DFT results

Q: What does a Pourbaix diagram (r2SCAN, with tabulated energies of ions and oxides) give for lautite (CuAsS) (space group Pnma) (pH: 0)?
A: The Pourbaix decomposition energy at pH 0 and 0.7 V is 1.61 eV per atom, the mole fraction of constituent elements other than O and H leached or evolved as gas at 0.7 V, pH 0 is 100 % and the volume of O-bearing solid corrosion products normalized to the volume of material consumed (pH 0, 0.7 V) is 0.0.